Bi2O2Se [I4/mmm] by DFT-r2SCAN => harmonic mean of the directional hole effective masses 0.527 m_0; vs experimental value: hole mass 0.3 m_e (single crystal, transverse, ARPES)
BeZnS2 [P3m1], +3% uniaxial strain along [0001] by DFT-PBEsol => harmonic mean of the directional hole effective masses 0.527 m_0, elastic strain energy 7.541 meV atom⁻¹, axial stress under uniaxial loading (tensile positive) 4.944 GPa
HfSiC2 [R3m], -1% uniaxial strain along [0001] by DFT-PBEsol (remark: doubtful) => harmonic mean of the directional hole effective masses 1.282 m_0
cubic BAs [F-43m] by DFT (LDA) => harmonic mean of the directional hole effective masses 0.234 m_0
zinc-blende CdTe [F-43m], +3.6% biaxial strain in the (001) plane by DFT-r2SCAN => harmonic mean of the directional hole effective masses 0.193 m_0, elastic strain energy 10.00 meV atom⁻¹, average in-plane stress (tensile positive) 1.279 GPa; vs experimental value: unstrained CdTe (zincblende, F-43m): hole mass 0.63 m_e (300 K)
rutile SnO2 [P42/mnm] by DFT-PBEsol => harmonic mean of the directional hole effective masses 1.384 m_0, modulus of rigidity (Hill average) 87.77 GPa, polycrystalline Young's modulus (Hill) 228.3 GPa, elastic tensor component C11 228.7 GPa, elastic tensor component C12 161.2 GPa; vs experimental value: shear modulus 101.7 GPa, Young's modulus 233 GPa, C11 261.7 GPa (cassiterite (rutile structure), 298 K), C12 177.2 GPa (single crystal)
TiSiC2 [P3m1], +1% uniaxial strain along [0001] by DFT (LDA) => harmonic mean of the directional hole effective masses 0.303 m_0, elastic strain energy 0.339 meV atom⁻¹, axial stress under uniaxial loading (tensile positive) 1.100 GPa
B3 AlP, at 4 GPa by rSCAN => harmonic mean of the directional hole effective masses 0.370 m_0